Computed values

Compound & Space group & lab value & Functional & Atomic volume [A^3/atom] \\
\hline
Na25ZrNb7O32 (sodium zirconium niobium oxide) & P1, No. 1 & - & r2SCAN meta-GGA & 12.2 \\
W3Al & P4/nmm & - & r2SCAN meta-GGA & 15.6 \\
Fe4B (iron boride) & P-421c, No. 114 & - & r2SCAN meta-GGA & 10.7 \\
Mg2PBr & R-3m, No. 166 & - & r2SCAN meta-GGA & 21.6 \\
Ti2V10W3Ag5 intermetallic & P4/mmm, No. 123 & - & GGA-PBEsol & 14.6 \\
AgNiO2 (silver nickelate) & Pmmn, No. 59 & AgNiO2 (R-3m): volume = 11.45 Å³/atom (diffraction) & r2SCAN meta-GGA & 10.8 \\
MgZrAl2 & P4/mmm & - & r2SCAN meta-GGA & 18.3 \\
RbAuSe & Cmcm & volume = 31.76 Å³/atom (diffraction) & r2SCAN+rVV10 & 31.3 \\
Y2VO4(AsO4) & I-4m2, No. 119 & - & r2SCAN meta-GGA & 13.2 \\
NaCu3S2 (sodium copper sulfide) & I-42d, No. 122 & - & r2SCAN+rVV10 & 16.7 \\
Ta6Nb4O22BrF3 & P1, No. 1 & - & r2SCAN+D4 & 15.1 \\
K2Pt3Ge4 (potassium platinum germanide) & I4/mmm, No. 139 & - & r2SCAN+rVV10 & 21.9 \\
Li3Sr4Mg3Ga4Al6N15 & P1, No. 1 & - & r2SCAN meta-GGA & 12.4 \\
Rb2Lu2Ti3O10 & P21/c & - & r2SCAN meta-GGA & 13.0 \\
orthorhombic ZnSiN2 & Pna21 & - & r2SCAN+rVV10 & 10.2 \\
BaLaPt4 & F-43m & - & r2SCAN meta-GGA & 20.5 \\